First-principles data

formula & symmetry & system & method & result & lab value \\
\hline
V-Zn compound V$_4$Zn & I4/mmm & - & DFT (r2SCAN) & calculated density 6.47 g/cm3; formation energy ΔE$_{cp}$ relative to the most competing phases 14 meV/atom; density of states at the Fermi level 0.99 per eV per atom & - \\
CaC$_5$H$_2$O$_4$N$_2$·H$_2$O & P2$_1$/c & - & DFT (r2SCAN) & formation energy from the elements -0.98 eV per atom & - \\
CuC$_5$H$_6$O$_4$·H$_2$O & P2$_1$/c & - & derived from the RPA on the spins' coupling (on r²SCAN+U's orbitals) & energy gain of the best antiparallel spin arrangement over parallel alignment in the random phase approximation 12 meV per magnetic atom & - \\
hafnium molybdenum nitride (HfMoN$_2$) & P4/mmm & (110) surface plane & DFT (r2SCAN) & WF 2.91 eV & - \\
Ir-Sn compound IrSn$_2$ & Fm$\bar{3}$m & - & DFT (r2SCAN) & volume 21.5 Å^3/atom & volume 21.22 Å³/atom (diffraction) \\
sodium lithium zinc telluride (NaLiZnTe$_2$) & P2/m & - & r²SCAN+rVV10 & formation energy from the elements -0.91 eV per atom & - \\
silver zirconium telluride (Ag$_3$ZrTe$_4$) & P$\bar{4}$3m & - & r²SCAN+rVV10 & shear modulus of elasticity 4 GPa; Young's modulus E 12 GPa & - \\
Co-Ni compound Co$_4$Ni$_3$ & I4/mmm & - & DFT (r2SCAN) & formation energy from the elements 0.00 eV per atom & - \\
aluminum chromium oxide (Al$_3$CrO$_6$) & R3 & - & DFT (r2SCAN) & calculated density 4.32 g/cm3; formation energy ΔE$_{cp}$ relative to the most competing phases 21 meV/atom; cohesive energy E$_c$ 6.20 eV per atom & - \\
cesium manganese fluoride (Cs$_2$MnF$_5$) & P4/mmm & - & r²SCAN+U & shear modulus of elasticity 13 GPa; Young's modulus E 33 GPa & - \\
orthorhombic CaHfO$_3$ & - & - & hybrid DFT (HSE06) & magnetization M 0.00 μ_B/atom & - \\
Y-Th-Fe compound Y$_3$ThFe$_8$ & R3m & - & DFT (r2SCAN) & calculated density 7.82 g/cm3; formation energy ΔE$_{cp}$ relative to the most competing phases 53 meV/atom; cohesive energy E$_c$ 4.60 eV per atom; density of states at the Fermi level 0.78 per eV per atom & - \\
Fe-Ir compound Fe$_2$Ir$_3$ & R$\bar{3}$m & (0001) surface plane & DFT (r2SCAN) & surface energy per unit area 1.79 J m-2 & - \\
ordered In$_{0.75}$Al$_{0.25}$P & P$\bar{4}$3m & (210) surface plane & DFT (r2SCAN) & surface energy per unit area 1.04 J m-2 & - \\
aluminum titanium oxide (Al$_2$Ti$_7$O$_{15}$) & C2/m & - & r²SCAN+DMFT at 600 K with a fixed double counting & minimum of the magnetic-ion character at the VBM and at the CBM (DMFT, 0 if gapless or if the gap is set by a wide band) 0.00 % & - \\
Ni-Zn-Al compound NiZnAl$_4$ & I4/mcm & - & DFT (r2SCAN) & formation energy from the elements -0.24 eV per atom & - \\